Simulation summary

Within GGA-PBE, wurtzite aluminum phosphide in P63mc, #186 is found to have a mean atomic volume of 20.9 Å3/atom.
trigonal ordered Mg0.25Zn0.75S in P3m1, #156 ((0001) plane strained biaxially by -0.75%) was studied in GGA-PBEsol, where its mean atomic volume equals 19.8 Å3/atom.
orthorhombic ordered Ge0.25Si0.75 in Cmcm, #63 (+3% strain applied along the [001] axis) was studied in Tersoff (force field), where its mean atomic volume equals 21.0 Å3/atom.
When unstrained Cs2PtCl6 (Fm-3m) is measured, the volume is 29.35 Å³/atom (diffraction). Within GGA-PBEsol, vacancy-ordered double perovskite Cs2PtCl6 in Fm-3m (+0.75% biaxial strain in the (001) plane) is found to have a mean atomic volume of 29.7 Å3/atom.
tetragonal Mg5S2Se2Te in I-4m2, #119 was studied in PET-OMat-S (machine-learned potential), where its mean atomic volume equals 26.7 Å3/atom.
cubic LiInIr4O8 (lithium indium iridium oxide) in F-43m, #216 was studied in SevenNet-0 (machine-learned potential), where its mean atomic volume equals 12.5 Å3/atom.
As measured, unstrained Se (P3121) has a volume of 27.26 Å³/atom (diffraction). Within PET-OMAD-S+D3(BJ) (machine-learned potential), trigonal selenium in P3121, #152 ((0001) plane strained biaxially by +4.5%) is found to have a mean atomic volume of 23.5 Å3/atom.
rhombohedral Mg4Sn2SiGeO12 in R3, #146 was studied in MACE-MPA-0 (machine-learned potential), where its mean atomic volume equals 10.4 Å3/atom.
K2CoTiO4 in Pmm2 (at 4 GPa) was studied in PET-OMat-S (machine-learned potential), where its mean atomic volume equals 12.5 Å3/atom.
Zr2NiAuIn in Cmmm was studied in MACE-MPA-0 (machine-learned potential), where its mean atomic volume equals 19.2 Å3/atom.
orthorhombic Sc3InAlN5 (scandium indium aluminum nitride) in Imm2, #44 was studied in GGA-PBE, where its mean atomic volume equals 11.3 Å3/atom.
Within PET-OMAD-S (machine-learned potential), triclinic Ba3SrMo4O16 (barium strontium molybdenum oxide) in P1, #1 is found to have a mean atomic volume of 15.9 Å3/atom.
orthorhombic ordered Hf0.5Ti0.5Ge in Amm2, #38 ((001) plane strained biaxially by +2%) was studied in GGA-PBE, where its mean atomic volume equals 18.0 Å3/atom.
When unstrained ZnSe (F-43m) is measured, the volume is 22.55 Å³/atom (diffraction). Within WC, zinc-blende ZnSe in F-43m (+1.2% biaxial strain in the (001) plane) is found to have a mean atomic volume of 23.1 Å3/atom.
Within SevenNet-0 (machine-learned potential), hexagonal intermetallic IrAl5Cu in P-6m2, #187 is found to have a mean atomic volume of 15.1 Å3/atom.
Within PET-OMat-S (machine-learned potential), trigonal intermetallic Co3Pd in P-3m1, #164 (+1.5% strain applied along the [0001] axis) is found to have a mean atomic volume of 12.2 Å3/atom.